Crystal; Space group; Case; Theory; Remark; Result; lab value
PbSi3CGe3; R3m; at 6 GPa; r2SCAN; -; "lattice constant a 7.465 Å; lattice constant c 9.380 Å; density 5.737 g/cm³; mean distance to the nearest neighbour 2.154 Å; shortest distance from Si to its first shell of neighbours 1.971 Å; longest distance from Si to its first shell of neighbours 1.971 Å"; -
In2TeS; R-3m; -; PBEsol; -; "lattice constant a 4.174 Å; lattice constant c 20.18 Å; density 6.370 g/cm³; mean distance to the nearest neighbour 2.890 Å"; -
TaWN2; P3m1; +2% equibiaxial strain in (11-20); PBE; -; "lattice constant a 3.088 Å; lattice constant c 6.325 Å; density 12.81 g/cm³; mean distance to the nearest neighbour 2.002 Å; shortest distance from W to its first shell of neighbours 1.987 Å; longest distance from W to its first shell of neighbours 2.135 Å"; -
Hf2Mn3Ni; P63/mmc; -; PBE; -; "lattice constant a 4.790 Å; lattice constant c 8.379 Å"; -
iridium (Ir); -; under an applied pressure of 10 GPa; r2SCAN; -; "lattice constant a 3.821 Å; density 22.89 g/cm³; mean distance to the nearest neighbour 2.702 Å; shortest distance from Ir to its first shell of neighbours 2.702 Å; longest distance from Ir to its first shell of neighbours 2.702 Å; change in volume -2.447 %"; "Ir (Fm-3m) at ambient pressure: density 22.5 g/cm³ (given as specific gravity); Ir (fcc, Fm-3m) at ambient pressure: a = 3.83 Å (298 K)"
CdHgZnS3; P3m1; -; PBE; -; "lattice constant a 4.088 Å; lattice constant c 10.09 Å; density 5.395 g/cm³; mean distance to the nearest neighbour 2.465 Å; shortest distance from Zn to its first shell of neighbours 2.345 Å; longest distance from Zn to its first shell of neighbours 2.456 Å"; -
ZnRuP2; R3m; +1.6% equibiaxial strain in (0001); PBEsol; -; "lattice constant a 3.782 Å; lattice constant c 18.11 Å; density 5.074 g/cm³; mean distance to the nearest neighbour 2.264 Å; shortest distance from Zn to its first shell of neighbours 2.327 Å; longest distance from Zn to its first shell of neighbours 2.408 Å"; -
AgAsO2; C2; -; PBEsol; -; "lattice constant a 9.254 Å; lattice constant b 4.456 Å; lattice constant c 6.696 Å; density 5.501 g/cm³; mean distance to the nearest neighbour 1.896 Å; β of the conventional cell 110.1 °"; -
ordered InTe0.5Se0.5; -; isolated sheet; PBEsol; -; "lattice constant a 4.144 Å; lattice constant b 21.44 Å; mean distance to the nearest neighbour 2.702 Å; height between the outermost atoms 5.690 Å"; -
GdRe2B2; Fddd; -; PBE+U; -; "lattice constant a 7.021 Å; lattice constant b 9.133 Å; lattice constant c 9.492 Å"; -
t-hafnium dioxide; -; +2% uniaxial deformation along [001]; PBEsol; -; "lattice constant a 3.545 Å; lattice constant c 5.234 Å; density 10.63 g/cm³; mean distance to the nearest neighbour 2.050 Å; shortest distance from O to its first shell of neighbours 2.050 Å; longest distance from O to its first shell of neighbours 2.050 Å"; unstrained HfO2 (phase not stated): density 10.108 g/cm³ (X-ray diffraction)
Hf4Zr2C3N3; Cm; +1.2% biaxial strain in the (010) plane; PBE; -; "lattice constant a 17.18 Å; lattice constant b 3.250 Å; lattice constant c 5.732 Å; density 10.73 g/cm³; mean distance to the nearest neighbour 2.289 Å; shortest distance from Zr to its first shell of neighbours 2.296 Å"; -
ordered W0.5Mo0.5O3; P2_1; +0.8% equibiaxial strain in (001); PBEsol; -; "lattice constant a 3.934 Å; lattice constant b 7.502 Å; lattice constant c 7.572 Å; density 5.584 g/cm³; mean distance to the nearest neighbour 1.779 Å; shortest distance from O to its first shell of neighbours 1.730 Å"; -
AuCu3-type ScIn3; Pm-3m; -2.4% uniaxial strain along [111]; PBEsol; -; "lattice constant a 4.441 Å; density 7.385 g/cm³; mean distance to the nearest neighbour 3.108 Å; shortest distance from In to its first shell of neighbours 3.108 Å; longest distance from In to its first shell of neighbours 3.173 Å; mean transverse strain 0.722 %"; unstrained ScIn3 (Cu3Au type, Pm-3m): a = 4.477 Å
WMo; Cmmm; +1% biaxial strain in the (001) plane; PBE; -; "lattice constant a 3.204 Å; lattice constant b 4.537 Å; lattice constant c 13.33 Å; density 14.38 g/cm³; mean distance to the nearest neighbour 2.735 Å; shortest distance from Mo to its first shell of neighbours 2.728 Å"; -
MgGeN2; P3m1; -; PBE; -; "lattice constant a 3.244 Å; lattice constant c 5.411 Å; density 4.207 g/cm³; mean distance to the nearest neighbour 1.893 Å"; MgGeN2 (Pna21): density 4.41 g/cm³ (X-ray density, X-ray powder diffraction)
alpha-cobalt metal; -; -; PBE; -; "lattice constant a 2.493 Å; lattice constant c 4.024 Å; density 9.034 g/cm³; mean distance to the nearest neighbour 2.474 Å"; a = 2.507, c = 4.069 Å (X-ray diffraction), density 8.8 g/cm³ (hcp, 298 K)
WMo3S2Se6; Cm; -4.5% biaxial strain in the (100) plane; r²SCAN+D3(BJ); -; "lattice constant a 26.87 Å; lattice constant b 3.119 Å; lattice constant c 5.400 Å; density 7.551 g/cm³; mean distance to the nearest neighbour 2.436 Å; shortest distance from S to its first shell of neighbours 2.372 Å"; -
Ga4NAs3; R3m; -; PBE; -; "lattice constant a 3.884 Å; lattice constant c 38.04 Å; density 5.189 g/cm³; mean distance to the nearest neighbour 2.293 Å"; -
Pb2HfTiO6; Pmm2; -; PBE; -; "lattice constant a 4.060 Å; lattice constant b 8.015 Å; lattice constant c 4.303 Å; density 8.738 g/cm³; mean distance to the nearest neighbour 2.052 Å; shortest distance from O to its first shell of neighbours 1.758 Å"; -
CeRu4P12; Im-3; -; LDA; -; "lattice constant a 7.969 Å; density 6.011 g/cm³; mean distance to the nearest neighbour 2.354 Å"; a = 8.038 Å (filled skutterudite)
Zr4WC5; R-3m; +2% equibiaxial strain in (0001); r2SCAN; -; "lattice constant a 3.339 Å; lattice constant c 39.71 Å; density 7.910 g/cm³; mean distance to the nearest neighbour 2.324 Å; shortest distance from C to its first shell of neighbours 2.250 Å; longest distance from C to its first shell of neighbours 2.372 Å"; -
Ta2NbC3; P-6m2; -1% uniaxial deformation along [0001]; r2SCAN; doubtful: the k-mesh, or the interpolation on it, may be too coarse; "lattice constant a 3.720 Å; lattice constant c 13.07 Å; mean distance to the nearest neighbour 2.148 Å; shortest distance from C to its first shell of neighbours 2.148 Å; longest distance from C to its first shell of neighbours 2.185 Å"; -
ZrRuBi; P-62m; -; PBEsol; -; "lattice constant a 6.910 Å; lattice constant c 4.282 Å; density 11.29 g/cm³; mean distance to the nearest neighbour 2.782 Å; shortest distance from Ru to its first shell of neighbours 2.688 Å; longest distance from Ru to its first shell of neighbours 3.357 Å"; -